| Compound | Space group | Case | lab value | Theory | Theoretical electronic band gap [eV] |
|---|---|---|---|---|---|
| Lu2S3 | R-3m | +2% biaxial strain in the (0001) plane | unstrained Lu2S3 (R-3c): band gap 3.2 eV | N12-SX | 3.03 |